Simulation summary

Q: What does M06-SX give for t-ZrO2?
A: The cell volume per atom is 11.3 A^3/atom.
In the lab, ZrO2 (P42/nmc) shows a volume of 11.13 Å³/atom (diffraction).

Task: estimate the r2SCAN+rVV10 result for neutral Pt on the Si site (PtSi) (next to 3 Ir, 1 Pt and 5 Zr) in Zr2IrPtSi2 (Pmn2_1) (24-atom supercell).
Answer: density of electronic states g(E) within roughly 0.4 eV on either side of the Fermi level 0.490 states/eV per atom